Computed values

tetragonal Ga$_{10}$MnLa$_{2}$ (space group I4/mmm) by r2SCAN → volume 19.5 Å³/atom
orthorhombic TaAlNiO$_{5}$ (space group Cmc2$_{1}$) by the learned potential PET-OMATPES, at its own relaxed structure and not DFT's → volume in a learned potential, at its own relaxed structure 11.28 Å³ per atom, formation energy in a learned potential, at its own relaxed structures -2.580 eV per atom, energy above rivals in a learned potential, at its own relaxed structures 108 meV per atom
orthorhombic Li$_{2}$Mn$_{2}$S$_{3}$O$_{12}$ (space group Pbcn) by r2SCAN+U → formation energy -1.95 eV/atom
YRh2Hg (space group P4/mmm) by r2SCAN+rVV10 → formation energy -0.59 eV/atom
rhombohedral Ag$_{3}$K$_{3}$P$_{2}$ (space group R-3m) by HSE06 → calculated band gap 1.73 eV
cubic VSc$_{6}$MgN$_{8}$ (space group Fm-3m) by r2SCAN → largest atomic moment 0.77 μB, magnetisation 0.06 T, size of the spin polarisation at Fermi level 82 %
CuSe (space group P21/c) by r2SCAN+rVV10 (remark: the crystal is unstable) → energy given off on taking up O2 3.41 eV per molecule
Ba3Ca2O5 (space group Cm) by r2SCAN → density 5.20 g/cm³, energy above competing phases 88 meV/atom, cohesive energy 5.30 eV/atom
orthorhombic VTaGe$_{2}$ (space group Pnnm) by r2SCAN → density 10.19 g/cm³, energy above competing phases 104 meV/atom, cohesive energy 5.35 eV/atom, states at Fermi level 0.53 per eV per atom
monoclinic SnBiAg$_{2}$O$_{6}$ (space group C2) by r2SCAN → magnetic moment 0.00 μB/atom
triclinic NbRuGaO$_{6}$ (space group P-1) by r2SCAN+U → volume 10.8 Å³/atom
triclinic VRuYO$_{6}$ (space group P-1) by r2SCAN+rVV10 → largest atomic moment 0.99 μB, magnetisation 0.01 T, size of the spin polarisation at Fermi level 10 %
trigonal ZrSeS (space group P3m1) by r2SCANh → calculated least direct gap 2.12 eV, calculated band gap with spin-orbit coupling 1.39 eV, density 4.41 g/cm³, energy above competing phases 0 meV/atom [measured: ZrSeS (alloy, P-3m1): band gap 1.32 eV (optical absorption)]
triclinic TiCrSrO$_{6}$ (space group P-1) by r2SCAN → formation energy -2.76 eV/atom
orthorhombic BeLi$_{2}$C$_{3}$ (space group Pmma) by r2SCAN → volume 7.8 Å³/atom
rhombohedral AlFe$_{8}$(2-1-13) (space group R-3) by r2SCAN → work function 4.77 eV
rhombohedral GaRhFe$_{6}$N$_{2}$ (space group R-3m), double counting: fixed, bands: pbesol, kelvin: 600 by PBEsol+DMFT at 600 K with a fixed double counting → magnetic ions' share of the states at the poorer edge of the gap by DMFT, taken as 0 if there is no gap or a wide band sets it 0.00 %, mean lasting moment of the Fe atoms by DMFT 1.57 μB
orthorhombic CuYBaO$_{3}$ (space group Pnma) by r2SCAN → calculated band gap 2.28 eV
trigonal SnMnCr$_{3}$V (space group P3m1) by r2SCAN → magnetic moment 0.34 μB/atom
cubic ZrRaO$_{3}$ (space group Pm-3m) by r2SCAN → calculated band gap 3.72 eV
orthorhombic Mo$_{2}$O$_{3}$ (space group Fddd) by r2SCAN+U → calculated band gap 3.35 eV
monoclinic Ru$_{3}$In$_{4}$NaO$_{14}$ (space group C2) by HSE06 → calculated band gap 2.04 eV
BErNi4 (space group No. 191), (10-11) slab, without spin polarization by r2SCAN → work function 3.85 eV
tetragonal V$_{2}$SiO$_{6}$ (space group P4$_{2}$/mnm) by HSE06 → volume 9.0 Å³/atom
tetragonal BeZnCu$_{3}$O$_{5}$ (space group P4$_{2}$mc) by r2SCAN+U → volume 10.1 Å³/atom
monoclinic BAsO$_{4}$ (space group Cc) by diffusion Monte Carlo on cohesion (with LDA's fixed nodes) → cohesive energy by diffusion Monte Carlo 5.24 eV per atom
orthorhombic NbAlMg$_{2}$O$_{6}$ (space group Pna2$_{1}$) by G0W0 with the Bethe-Salpeter equation (from r2SCAN) → calculated optical gap by G0W0 and the Bethe-Salpeter equation 4.84 eV, energy of the lowest direct exciton by G0W0 and the Bethe-Salpeter equation 4.84 eV, calculated binding energy of the exciton that the optical gap counts 1.64 eV
hexagonal VSeS (space group P6$_{3}$mc) by r2SCAN+rVV10 → density 4.69 g/cm³, energy above competing phases 38 meV/atom, cohesive energy 4.52 eV/atom
orthorhombic MoO$_{2}$ (space group Pbcn) by r2SCAN+U → formation energy -2.00 eV/atom [measured: MoO2 (P21/c): formation enthalpy -588.9 kJ/mol (298 K)]
monoclinic Mg$_{5}$La$_{3}$Ca (space group Pm) by r2SCAN → volume 29.8 Å³/atom
monoclinic Fe$_{2}$NiSiO$_{6}$ (space group C2/m) by r2SCAN+U → magnetic moment 0.10 μB/atom
hexagonal HgRb$_{2}$P(0001) (space group P6$_{3}$/mmc) by r2SCAN+rVV10 → surface energy 0.24 J/m2